Measurements on unstrained InP (zinc blende, F-43m) find a highest zone-centre phonon of 302 cm⁻¹ (confocal micro-Raman). Calculations on zinc blende indium phosphide (+1% strain applied along the [111] axis) with PBE+D3(BJ) (remark: without LO-TO splitting) yield a top optical phonon of 298 cm⁻¹. Calculations on LuScSi2S7 (space group C2) (under an applied pressure of 8 GPa) with r2SCANh yield a computed smallest direct gap of 2.806 eV. Experiment gives InN (P63mc) a volume of 15.39 Å³/atom (diffraction). Calculations on rock salt indium nitride with DFT (PBE) yield a volume of 13.2 Å³ per atom. Experimentally, CaAl2 (Fd-3m) has a melting point of 1353 K. Calculations on C15 CaAl2 with r2SCAN meta-GGA yield a density of states within about 0.2 eV of the Fermi level of 0.409 states/eV per atom and a melting point of 1437 K. Calculations on YSc2InN4 (space group I4/mmm) (-2.4% uniaxial strain along [110]) with DFT (PBE) (remark: doubtful) yield a hole mass (harmonic mean over directions) of 0.430 m_e. Calculations on WReS4 (space group P-6m2) with r2SCAN meta-GGA yield a density of states within about 0.2 eV of the Fermi level of 0.378 states/eV per atom, a spin polarisation near the Fermi level of 71.96 % and a largest spin moment on one atom of 0.813 μB. With HSEsol, we obtain for Tl2OsBr6 (space group Fm-3m) a largest spin moment on one atom of 1.227 μB. Calculations on ordered Si0.5Ge2.5N4 (space group Pm) (+1.5% (001) biaxial strain) with PBE+D3 yield a computed smallest direct gap of 2.502 eV. Calculations on FeCo2Pt2 (space group I4/mmm) with RPBE (remark: doubtful: it includes the strain energy of another functional's geometry) yield an energy of formation of -0.07 eV per atom. Calculations on GaBP2 (space group R3m) with PBE+D4 yield a bulk modulus of 108 GPa. With vdW-DF-C09, we obtain for Ta5MoN6 (space group P-6m2) a density of states within about 0.4 eV of the Fermi level of 0.174 states/eV per atom. With DFT-LDA, we obtain for SbNbS4 (space group P-6m2) (-1% (0001) biaxial strain) a volume of 19.2 Å³ per atom. With r2SCAN+rVV10, we obtain for CuSn (space group P6/mmm) (+1.2% (0001) biaxial strain) a density of states within about 0.2 eV of the Fermi level of 0.382 states/eV per atom, an energy relative to the unstrained cell of 1.778 meV/atom and a mean in-plane stress, positive in tension of 0.973 GPa. With BLYP, we obtain for nickel(II) sulfide (space group Fm-3m) (+1% (001) biaxial strain) a density of states at the Fermi level of 0.796 states/eV per atom, a mean Fermi velocity of 6.066 10⁵ m/s, an energy relative to the unstrained cell of 1.721 meV/atom and a mean in-plane stress, positive in tension of 2.023 GPa. Calculations on ordered In0.25Ga0.75Sb (space group R3m) (under an applied pressure of 2 GPa) with DFT (PBE) yield a lattice constant a of 4.407 Å, a lattice constant c of 43.22 Å, a density of 5.557 g/cm³, a mean distance to the nearest neighbour of 2.672 Å, a shortest distance from Ga to its first shell of neighbours of 2.648 Å and a longest distance from Ga to its first shell of neighbours of 2.682 Å. Calculations on ordered Cd0.5Zn0.5S (space group Pm) (-0.75% (001) biaxial strain) with HSE06@PBE yield a computed band gap of 2.39 eV. When unstrained Sb2S3 (orthorhombic, Pnma) is measured, the band gap is 1.72 eV (298 K, direct). With r2SCAN+D3(BJ), we obtain for antimony trisulfide (space group R-3m) (+2.4% (0001) biaxial strain) a computed band gap of 0.36 eV. Calculations on GeBiSbSe4 (space group I-4m2) with DFT-LDA yield an energy of formation of -0.13 eV per atom. With PBEsol+SOC, we obtain for LiRuY2 (space group Fm-3m) a density of states within about 0.2 eV of the Fermi level of 0.634 states/eV per atom and a mean Fermi velocity of 4.494 10⁵ m/s. With DFT (PBEsol), we obtain for an ultrathin sheet of lead selenide (biaxial in-plane strain ε = +2.4%) an energy relative to the unstrained cell of 12.87 meV/atom and a mean in-plane stress, positive in tension of 1.731 N/m. Calculations on Ni2PAs (space group P-6m2) (+2% biaxial strain in the (0001) plane) with DFT-LDA yield a volume of 12.9 Å³ per atom. With r2SCAN meta-GGA, we obtain for ordered Mg0.5Cd0.5Te (space group P3m1) a mean electron mass of 0.15 electron masses. In experiments on PbSe0.5Te0.5 (alloy, Fm-3m), the band gap is 0.3 eV (300 K, optical gap). Calculations on ordered PbSe0.5Te0.5 (space group P3m1) with PBEsol0 yield a computed smallest direct gap of 1.964 eV. With DFT-LDA, we obtain for InB7N8 (space group Pmm2) an energy of formation of -0.74 eV per atom. With PET-OMat-S (machine-learned potential), we obtain for ordered Al0.5Ga0.5N (space group P4/mmm) (fixed ScGaN2 cell) a bulk modulus of 94 GPa. With DFT (PBEsol), we obtain for Sc6VTe2 (space group P-62m) a density of states within about 0.2 eV of the Fermi level of 0.740 states/eV per atom. With HSEsol, we obtain for PbHgS2 (space group R-3m) a computed smallest direct gap of 1.324 eV. Calculations on ordered AlSb0.75P0.25 (space group P-43m) (+1% strain applied along the [111] axis) with WC yield a hole mass (harmonic mean over directions) of 0.190 m_e, an energy relative to the unstrained cell of 0.856 meV/atom and a uniaxial stress, positive in tension of 1.001 GPa. Calculations on FeCoPtNi (space group Pmmm) with PET-OMat-S (machine-learned potential) yield a volume of 12.4 Å³ per atom. Calculations on ordered Sr0.5Ca0.5RuO3 (space group P4/mmm) (under an applied pressure of 8 GPa) with revPBE (remark: doubtful) yield a net moment of 0.34 μB per atom. With r2SCAN meta-GGA, we obtain for WMo5 (space group C2/m) a density of states within about 0.2 eV of the Fermi level of 0.523 states/eV per atom. Calculations on CuAu-ordered Ga2PAs (space group P-4m2) with PBE+rVV10L yield an elastic Debye temperature of 370.4 K.